Calculated properties

According to HSE06 hybrid DFT, W2Ba3O9 (No. 167) has a theoretical bandgap of 5.0 eV.
At the r2SCAN meta-GGA level, the (211) surface of SnSi7 (P-43m) shows an E_surf of 1.3 J m-2.
At the HSE06 hybrid DFT level, Nb4CaO8 (No. 8) shows a theoretical bandgap of 0.0 eV.
According to r2SCAN meta-GGA, Ga3Co4Mn (No. 47) has a max. atomic moment of 3.34 μB, a volume magnetization μ_0M of 0.63 T, an absolute spin polarisation at the Fermi level of 46 % and an energy of the lowest non-ferromagnetic order relative to the ferromagnetic state of 9 meV per magnetic atom.
At the HSE06 hybrid DFT level, Nb24YLa7O72 (No. 1) shows a theoretical bandgap of 3.4 eV.
At the r2SCAN+rVV10 level, ScCl(0001) surface (No. 166) shows an E_surf of 0.1 J m-2.
According to the study of a defect in HSE06 (with r2SCAN's lattice and size correction), Sb substituting for Si (Sb_Si) in chalcopyrite MgSiAs2 has a donor level below the CBM (HSE06) of 0.23 eV and a depth of the deepest CTL from the closest band edge (HSE06 hybrid functional) of 0.23 eV.
According to r2SCAN meta-GGA, BiHgSb (No. 156) has a crystallographic density D_x of 9.22 g/cc, an energy above the convex hull of competing phases of 56 meV per atom, a cohesion energy of 1.72 eV per atom and a total DOS at the Fermi energy of 0.28 per eV per atom.
At the G0W0 from r2SCAN (with r2SCAN's spin-orbit coupling added) level, Zn3SeS2 (No. 9) shows a theoretical lowest direct energy gap at the G0W0 level including spin–orbit interaction of 3.26 eV and a theoretical difference between the direct and fundamental band gaps (G0W0+SOC) of 0.00 eV.
According to r2SCAN+D4, AgTe5 (No. 63) has an E_exf of 25.9 meV/Å².
According to r2SCAN+rVV10, Bi2SnGa4Te(211) surface (No. 121) has an E_surf of 0.6 J m-2.
At the the study of doping limits (r2SCAN+rVV10, against HSE06's band edges) level, stannite SnMgCu2S4 shows an n-type dopability limit below the conduction-band minimum (CBM) of 0.69 eV, an E_F − E_V at the p-type doping limit of 0.17 eV and a lower of the n-type and p-type doping limits of 0.17 eV.
At the r2SCAN+rVV10 level, AuAg (No. 166) shows a formation energy per atom of -0.1 eV per atom. Measurements on Ag0.5Au0.5 (alloy, Fm-3m) find a formation enthalpy of -0.95 kcal/mol (solid solution).
According to r2SCAN meta-GGA, Ni5La2B4 (No. 12) has an atomic volume of 13 Å^3/atom. As measured, it has a volume of 12.73 Å³/atom (diffraction).
According to the study of a defect (r2SCAN, against HSE06's band edges), a Ni interstitial defect (Ni_i) in Al2Cu2Se3S (No. 5) has a defect formation energy at mid-gap under the most favorable growth conditions of 1.76 eV and an interstitial formation energy at mid-gap (elemental reference) of 1.67 eV.
According to r2SCAN meta-GGA, MoNb2Hf(311) surface (No. 216) has an E_surf of 2.3 J m-2.
According to r2SCAN meta-GGA, AlZn3Zr2 (No. 25) has a modulus of rigidity (G) of 84 GPa and a Young's modulus of 202 GPa.
According to r2SCAN meta-GGA, PbY2O (No. 129) has an atomic volume of 22 Å^3/atom.
According to r2SCAN meta-GGA, Au2NaSi(101) surface (No. 62) has a work function of 3.5 eV.
At the r2SCAN, from the elastic constants level, MoCrBa2O6 (No. 225) shows a v_L (polycrystal) of 6.76 km/s, a polycrystalline shear wave velocity v_s of 3.87 km/s and a Debye temperature (T_D) derived from the elastic tensor of 547 K.
According to r2SCAN meta-GGA, DyZrSb (I4/mmm) has an atomic volume of 25 Å^3/atom.
At the r2SCAN meta-GGA level, the (010) surface of Mg4Ga8Sn4AsN15 (Cm) shows a work function of 5.2 eV.
According to HSE06 hybrid DFT, BiAlZnTe (No. 160) has a theoretical bandgap of 1.0 eV.
At the r2SCAN meta-GGA level, BiCa2K3O6(001) surface (No. 12) shows an E_surf of 0.8 J m-2.
At the r2SCAN meta-GGA level, a neutral Cu vacancy (V_Cu) in ZnCu2SiTe2Se2 (No. 5) (in the copper-rich limit) shows a ΔE_f of 0.1 eV.
At the r2SCAN+U level, V3Mn2O8 (No. 29) shows a max. atomic moment of 4.10 μB, a volume magnetization μ_0M of 1.05 T and an energy of the lowest non-ferromagnetic order relative to the ferromagnetic state of 1 meV per magnetic atom.
According to a Pourbaix diagram (r2SCAN, with tabulated energies of ions and oxides), Ir3ZrMg2 (No. 65) (pH: 7) has a Pourbaix decomposition energy at pH 7 and −1 V of 1.07 eV per atom, an atomic fraction lost to dissolution or gas evolution at pH 7 and −1 V (excluding O and H) of 0.00 % and a volume of oxygen-bearing solid decomposition products relative to the original volume at −1 V and pH 7 of 0.00.
At the r2SCANh level, Rb2SiSb2 (No. 72) shows a theoretical smallest direct gap of 1.50 eV, a theoretical E_g^SOC of 1.30 eV, a crystallographic density D_x of 3.74 g/cc and an energy above the convex hull of competing phases of 39 meV per atom.
According to r2SCAN meta-GGA, GaAuZr (No. 187) has a modulus of rigidity (G) of 70 GPa and a Young's modulus of 180 GPa.
According to r2SCAN meta-GGA, Nb4Ba5O15(01-13) surface (No. 164) (remark: on (01−13), next to Ba and O) has a DFT-r2SCAN reaction barrier for H2 dissociation starting from the free molecule and clean surface of 0.409 eV, a r2SCAN activation energy for dissociation of adsorbed H2 of 0.54 eV, a TS energy for H2 bond scission calculated with the r2SCAN meta-GGA of 0.41 eV and a final-state energy for H2 dissociation onto adjacent sites (r2SCAN) of 0.40 eV.
According to HSE06 hybrid DFT, H10B2N2 (No. 7) has a theoretical bandgap of 7.5 eV.
According to r2SCAN meta-GGA, the (311) surface of UNi4Zn (F-43m) has an E_surf of 2.0 J m-2.